| Crystal | Symmetry | Case | Functional | Remark | Result | experiment |
|---|---|---|---|---|---|---|
| PbBr2 | P-3m1, No. 164 | (01-13) surface | r2SCAN+rVV10 | - | surface energy 0.18 J/m2 | - |
| LiBiO3 | Pnna, No. 52 | - | r2SCAN+rVV10 | - | net moment 0.00 μB/atom | - |
| Mg19Al6O28 | R-3m, No. 166 | spin-unpolarized | r2SCAN | - | energy of formation -3.04 eV/atom | - |
| Ta2V4O9 | P-3c1 | - | HSE06 | - | calculated band gap 2.54 eV | - |
| RbSr3Cu11AuO16 | Imm2, No. 44 | - | HSE06 | - | density 5.42 g/cm³; energy above competing phases 37 meV/atom | - |
| Cu2Th3S7 | P63 | - | HSE06 | - | calculated least direct gap 2.21 eV; calculated band gap with spin-orbit coupling 1.81 eV | - |
| ScZrMnAl3 | R3m, No. 160 | - | r2SCAN | - | volume 17.6 Å³/atom | - |
| CoW3N6 | Cm | neutral N vacancy, N-rich | r2SCAN | - | defect formation energy 0.18 eV | - |
| Bi8InSe12 | P-3m1, No. 164 | - | r2SCAN+rVV10 | - | mean surface energy of the equilibrium shape 0.31 J/m²; share of the equilibrium shape on its main form of face 44 %; flatness of the equilibrium shape 2.27; elongation of the equilibrium shape 1; sphericity of the equilibrium shape 0.85; formation energy of a 5 nm particle -0.315 eV per atom | - |
| NaBiS2 | C2/c, No. 15 | - | r2SCAN | - | calculated least direct gap 1.26 eV | NaBiS2 (alloy, Fm-3m): band gap 1.4 eV (nanostructure, optical absorption) |
| Hf2ZrTi2Os5Ir5Al5 | C2, No. 5 | - | r2SCAN | - | volume 14.9 Å³/atom | - |
| Cu8HgCd15In7BS32 | P1, No. 1 | - | r2SCANh | - | energy of formation -0.71 eV/atom | - |
| Pd19Tl5 | P4/mmm, No. 123 | - | r2SCAN | - | shear modulus 41 GPa; Young's modulus 114 GPa | - |
| Tl2Zn5Te6 | P-4m2, No. 115 | - | r2SCAN+rVV10 | - | energy of formation -0.46 eV/atom | - |
| Ti7O9 | C2/m | - | r2SCAN+U | - | largest atomic moment 0.95 μB; magnetisation 0.00 T; lead of parallel spins over the best other order -159 meV per magnetic atom | - |
| Fe5Co2Ga | P4/mmm, No. 123 | - | r2SCAN | - | shear modulus 68 GPa; Young's modulus 181 GPa | - |
| Pt6Cu5As | Immm | (123) surface | r2SCAN | - | work function 5.22 eV | - |
| CsNaGe2O5 | P21/c, No. 14 | - | HSE06 | - | volume 17.3 Å³/atom | - |
| Ca33Mn4SnO38 | R3, No. 146 | - | r2SCAN+U | the magnetic order is undecided | largest atomic moment 4.37 μB; magnetisation 0.00 T; lead of parallel spins over the best other order 0.0 meV per magnetic atom | - |
| BaLaCuTiO6 | P4/mmm, No. 123 | - | r2SCANh | - | energy of formation -2.83 eV/atom | - |
| rock salt SrO | - | - | a calculation of effective masses (r2SCAN on HSE06's structure, without spin-orbit coupling) | - | distance from the electrons' edge to the other spin's 0.00 eV; electrons' distance to the next band at their edge 4.72 eV; holes' least distance to the next band, among the states near their edge 0.00 eV; hole mass in the lightest direction 1.40 mₑ; hole mass in the heaviest direction 1.40 mₑ; distance from the holes' edge to the other spin's 0.00 eV | - |
| BaSrAsF | P21/c, No. 14 | - | HSE06+D3 | - | energy of formation -2.38 eV/atom | - |
| Sb2Te | P-3m1, No. 164 | - | r2SCAN+D4 | - | energy of formation -0.05 eV/atom | - |
| HfNbO4 | P-1, No. 2 | - | SCAN | - | volume 11.2 Å³/atom | - |
| CrTaO4 | I41md, No. 109 | - | MS2 | - | calculated least direct gap 1.91 eV | CrTaO4 (alloy, P42/mnm): band gap 2.82 eV (UV-vis diffuse reflectance) |
| Ba4Mn4MoO3(PO4)(P2O7)3 | P1, No. 1 | - | r2SCAN+U | - | energy of formation -2.69 eV/atom | - |
| NaBa3PS3Br4 | P63, No. 173 | - | HSE06 | - | calculated band gap 3.23 eV | - |
| SrPb2NdGaTi3O12 | P1 | Al on Ti's site | r2SCAN, against HSE06's band edges | 4f levels left out | defect's donor level, below the conduction-band bottom 2.76 eV; defect's deepest level, from the nearer band edge 0.56 eV; dopant acceptor level above the valence-band top 0.56 eV | - |
| Mg3In4 | I4/mmm, No. 139 | (110) surface | r2SCAN+rVV10 | - | surface energy 0.71 J/m2 | - |
| CsV7O16 | P-4 | - | r2SCAN | the magnetic order is undecided | net moment 0.11 μB/atom | - |
| ScZr2NbN4 | I-4m2, No. 119 | - | r2SCAN | - | shear modulus 164 GPa; Young's modulus 407 GPa | - |
| BaMoO2F4 | P1, No. 1 | - | r2SCAN | - | density 4.87 g/cm³; energy above competing phases -50 meV/atom; cohesive energy 5.24 eV/atom | - |